Calculated properties

When GaPO4 (gallium phosphate) [I-4] is calculated with LDA, the volume is 13.3 Å³ per atom. Experiment gives GaPO4 (P3121) a volume of 12.74 Å³/atom (293 K, diffraction).
We ran PET-OMAD-S (machine-learned potential) on ZrTiVN3 [P-3m1] (ordered, space group P-3m1, 0% unlike pairs) and found that its volume is 9.8 Å³ per atom.